The (010) surface of Y2Ni2Ga [Immm] (13.2 Å film) was studied in GGA-PBEsol, where its work function φ equals 3.9 eV.

P(N) (6-fold site) in YZn3N3 [P6_3/mmc, #194] (1/18 substitution) was studied in HSE06, where its a-axis lattice constant equals 3.432 Å, its length of lattice vector c equals 17.40 Å, its doped-site bond distance d_avg, averaged over the 6 nearest neighbours equals 2.514 Å and its ΔV_atom/V_atom equals 2.648 %.

K(Sr) (4-fold site) in Sr2CuInO3S [P4/nmm, #129] (1/8 substitution) was studied in HSE06, where its theoretical largest Eg near the Fermi energy equals 2.163 eV and its theoretical E_gap (HOMO-LUMO) equals 0.000 eV. Experimentally, undoped Sr2CuInO3S (P4/nmm) has a band gap of 2.29 eV (powder, diffuse reflectance).

Within r²SCAN, Hg(In) in Ta7In [Cmmm, #65] (16.7% Hg doping) is found to have an electronic DOS in a window of about ±0.4 eV centered on the Fermi energy of 0.804 states/eV per atom.

In substituting for Al (site 1 of 3) in Rh6NiAl5 [Cmmm] (1 in 15) was studied in GGA-PBEsol, where its electronic DOS in a window of about ±0.4 eV centered on the Fermi energy equals 0.538 states/eV per atom, its spin polarization P close to the Fermi level equals -24.57 %, its total spin magnetic moment of the cell equals 2.546 μ_B and its largest atomic spin magnetic moment equals 0.521 μ_B.

The (11-20) surface of RuCo3 [P-6m2, #187] (6.4 Å thick film) was studied in MACE-MPA-0 (machine-learned potential), where its surface energy equals 2.6 J/m2.

Within GGA-PBEsol, a neutral La vacancy (12-fold site) in La2Pd5Ge2 [P4/mmm] (36-atom cell, from the pure elements) is found to have an energy of formation of 4.4 eV.

Within WC, Pd(Cu) in distrontium copper trioxide (Sr2CuO3) [Immm, #71] (1/5 substitution) (remark: doubtful: it includes the strain energy of another functional's geometry) is found to have an energy of substitution of -0.1 eV.

Within BEEF-vdW, Zn(Au) (site 3 of 3) in Ca2Au4Ga3Sn [C222, #21] (1/12 substitution) is found to have an electronic DOS in a window of about ±0.4 eV centered on the Fermi energy of 0.411 states/eV per atom.

Hf3TiSe8 [P2/m] was studied in r2SCAN+D3(BJ), where its enthalpy of formation equals -1.5 eV per atom.

The (110) surface of CaLa4Zn5 [P4/mmm, #123] (7.8 Å thick film) was studied in PET-MAD-S 1.6 (machine-learned potential), where its surface energy equals 0.8 J/m2.

Within r²SCAN, the (11-20) surface of rubidium hexafluorohafnate(IV) (Rb2HfF6) [P-3m1, #164] (6.1 Å thick film) is found to have a CBM depth below vacuum of 1.2 eV.

Hf(Ta) in 2H-tantalum(IV) selenide [P6_3/mmc, #194] (1/8 substitution) was studied in r²SCAN (remark: doubtful: the cells may differ in a second way, such as a distortion that only some of them made, so their differences needn't come from the stated change), where its electronic DOS in a window of about ±0.4 eV centered on the Fermi energy equals 0.507 states/eV per atom.

Within GAM, the (100) surface of ordered In0.5Al0.5As0.5Sb0.5 [Pmmn, #59] (7.5 Å thick film) is found to have a work function φ of 4.0 eV.

Within GGA-PBEsol, S(Cl) in a sheet of tungsten dioxydichloride (WO2Cl2) (12.5% S doping) (remark: doubtful) is found to have a CBM depth below vacuum of 6.6 eV.

Within rVV10, a sheet of 4H-AgI [P63mc] (4 layers) is found to have a mh* (harmonic average over directions) of 0.464 m_0.

ZrMo3S7Cl [P1, #1] (intermediate pair) was studied in r2SCAN+D3(BJ), where its electronic DOS in a window of about ±0.4 eV centered on the Fermi energy equals 0.162 states/eV per atom and its pair binding energy (negative = bound) equals 0.455 eV.

Within r²SCAN, SrBiAsS6 [P312, #149] is found to have a theoretical E_gap of 0.2 eV.

Within GGA-PBEsol, the (10-10) surface of K5CuSb2 [R-3m, #166] (5.1 Å thick film) is found to have a theoretical E_gap of 0.0 eV.

Within HSE06, the (110) surface of ScTa4Fe5 [P4/mmm] (6.4 Å film) is found to have a net spin moment of 0.6 Bohr magnetons per atom.

Bi(S) (site 2 of 3) in PdNb2S6 [C2/m, #12] (1/18 substitution) was studied in r2SCAN+D3(BJ)-ATM, where its energy of substitution equals 2.1 eV.

Within HSE12s, the (100) surface of In2Te [Cmcm, #63] (8.7 Å thick film) (remark: doubtful: it includes the strain energy of another functional's geometry) is found to have a surface energy of 0.3 J/m2.

In(Si) in CsKSiH6 [F-43m, #216] (1/8 substitution) was studied in r2SCAN+D3(BJ)-ATM, where its theoretical largest Eg near the Fermi energy equals 2.133 eV and its theoretical E_gap (HOMO-LUMO) equals 0.000 eV.

Within HISS, the (100) surface of RuCoNi [C2/m, #12] (10.5 Å thick film) is found to have a theoretical E_gap of 0.0 eV.

Within GGA-PBEsol, the (100) surface of LaAg2Sn2 [I4/mmm, #139] (6.8 Å thick film) (remark: doubtful) is found to have an electronic DOS in a window of about ±0.2 eV centered on the Fermi energy of 0.591 states/eV per atom.

Within GGA-PBEsol, ordered RbMo0.5W0.5Br6 [R-3m, #166] is found to have an enthalpy of formation of -1.0 eV per atom.

Within PBEsol+D3, ZnAlNO [Pca2_1, #29] is found to have an enthalpy of formation of -1.7 eV per atom.

Within r²SCAN, Al(Sn) (site 1 of 4) in ordered Sn0.25Si0.25Ge0.5 [P3m1, #156] (1/12 substitution) is found to have an a-axis lattice constant of 4.087 Å, a length of lattice vector c of 27.25 Å, a doped-site bond distance d_avg, averaged over the 4 nearest neighbours of 2.451 Å and a ΔV_atom/V_atom of -1.039 %.

Within GGA-PBEsol, Ga(Si) (site 3 of 3) in GeSiCSn [Cm, #8] (8.33% Ga doping) is found to have an electronic DOS in a window of about ±0.4 eV centered on the Fermi energy of 0.108 states/eV per atom.

Within HSE06, the (010) surface of Ag2HgSiSe3Te [Cm, #8] (16.7 Å thick film) is found to have a ⟨dNN⟩ of 2.445 Å, a film thickness t from the outermost nuclear positions of 16.47 Å and a minimum interatomic distance of 2.208 Å.

Within GGA-PBEsol, Ga substituting for Al (next to 4 Rh and 4 Ru) in RuRhCoAl3 [P4mm] (1 in 12) is found to have an energy of substitution of 0.7 eV.

Neutral B(i) in Sc2HfIr9 [P4/mmm, #123] (24-atom host supercell) was studied in r²SCAN, where its electronic DOS in a window of about ±0.4 eV centered on the Fermi energy equals 0.703 states/eV per atom.